When 4H-germanium (under biaxial strain of -4.5% in the (0001) plane) is calculated with PBE0, the calculated smallest valence-to-conduction band gap at the same k-point is 1.194 eV. When InGa3S4 in P3m1 is calculated with LDA (remark: doubtful: it includes the strain energy of another functional's geometry), the ΔH_f is -0.68 eV atom⁻¹. We ran PBE on Bi2RuFeO6 in R3 (+2.4% biaxial strain in the (0001) plane) (remark: not the ground state) and found that its ε_⊥ (normal to the (0001) plane) is -3.412 %. When tetragonal PdSi2 in #140 is calculated with WC, the calculated energy band gap is 0.00 eV. When rhombohedral NaInS2 in #166 (under biaxial strain of +2.4% in the (0001) plane) is calculated with PBE, the E(ε) − E(0) is 8.195 meV/atom and the average in-plane normal stress (+ tensile, − compressive) is 2.619 GPa. Experiment gives KTaO3 (Pm-3m) a volume of 12.69 Å³/atom (298 K, diffraction). We ran PET-MAD-S 1.6 (machine-learned potential) on cubic KTO (KTaO3) in #221 and found that its volume is 12.7 Å³ per atom. We ran MACE-MPA-0+D3(BJ) (machine-learned potential) on CaPbZrHfO6 in I-4 and found that its lowest ω_opt(Γ) (< 0 if imaginary) is -128.0 cm⁻¹. We ran rigid-ion Morse (force field) on cubic perovskite barium germanate (at 4 GPa) and found that its volume is 11.8 Å³ per atom. When orthorhombic HfSn3O8 in #65 (under biaxial strain of -1.5% in the (001) plane) is calculated with GW (G0W0@PBE), the calculated energy band gap is 3.16 eV. We ran LAK on rhombohedral ZnSiSb2 in #160 and found that its near-Fermi-level density of states (DOS, window half-width ≈ 0.2 eV) is 0.156 states/eV per atom and its ⟨v_F⟩ is 4.631 10⁵ m/s. We ran RPBE on tetragonal Sn2HfTiO6 in #107 (at 8 GPa) and found that its calculated energy band gap is 1.51 eV. We ran MACE-MPA-0+D3(BJ) (machine-learned potential) on GeSi3O8 in Immm (+4.5% shear strain between [010] and [001]) and found that its E(ε) − E(0) is 5.243 meV/atom and its shearing stress (τ) is 4.582 GPa. We ran LDA on PbGe2C in P3m1 and found that its ΔH_f is 0.56 eV atom⁻¹. We ran PBE on orthorhombic Sr2ZrTiO6 in #38 (remark: without LO-TO splitting) and found that its maximum zone-center phonon frequency (no LO-TO splitting) is 785 cm⁻¹. In experiments on CdCr2S4 (Fd-3m), the volume is 19.05 Å³/atom (diffraction). When spinel cadmium chromium sulfide in #227 (spin polarization neglected) is calculated with vdW-DF-cx, the volume is 17.8 Å³ per atom. Experimentally, unstrained Cu2PbO2 (C2/c) has a band gap of 1.7 eV (powder, optical measurement). When monoclinic Cu2PbO2 in #15 (under biaxial strain of -2.25% in the (010) plane) is calculated with PBE, the calculated smallest valence-to-conduction band gap at the same k-point is 0.827 eV. We ran PBEsol on W2IrPt in Pmm2 (+1% uniaxial strain along [010]) and found that its near-Fermi-level density of states (DOS, window half-width ≈ 0.2 eV) is 0.479 states/eV per atom, its ⟨v_F⟩ is 5.493 10⁵ m/s, its E(ε) − E(0) is 2.610 meV/atom and its uniaxial tensile stress (negative in compression) is 5.686 GPa. We ran PBEsol on tetragonal tungsten triselenide (WSe3) in #130 and found that its CBM effective mass is 0.32 m_0. When Cs2AgYCl6 in Fm-3m (+1% biaxial strain in the (001) plane) is calculated with PBEsol, the average high-frequency dielectric constant is 3.293, the zero-frequency electronic refractive index (directional average) is 1.815 and the birefringence Δn (n_e − n_o) is 0.011. We ran PBE on hexagonal HfLu in #187 and found that its near-Fermi-level density of states (DOS, window half-width ≈ 0.2 eV) is 1.258 states/eV per atom and its ⟨v_F⟩ is 2.829 10⁵ m/s. Measurements on Ga0.25Al0.75N (alloy, wurtzite, P63mc) find a band gap of 5.25 eV (film, 300 K, deep-UV photoluminescence). When trigonal ordered Ga0.25Al0.75N in #156 (-0.8% axial strain in the [0001] direction) is calculated with PBE0, the calculated energy band gap is 5.69 eV. When rhombohedral Rb2CdSeSO6 in #166 (R-3m ordered phase, 0% dissimilar pairs) is calculated with PBEsol, the ΔH_f is -1.48 eV atom⁻¹. When monoclinic Li6S2HI in #5 (+3% equibiaxial strain in (001), other strain components zero) is calculated with MACE-MPA-0 (machine-learned potential), the E(ε) − E(0) is 6.496 meV/atom and the average in-plane normal stress (+ tensile, − compressive) is 1.770 GPa. We ran PW91 on tetragonal TaNiAl2 in #119 ([110] axis strained by +3%, remaining dimensions unchanged) and found that its near-Fermi-level density of states (DOS, window half-width ≈ 0.2 eV) is 0.766 states/eV per atom and its ⟨v_F⟩ is 3.133 10⁵ m/s.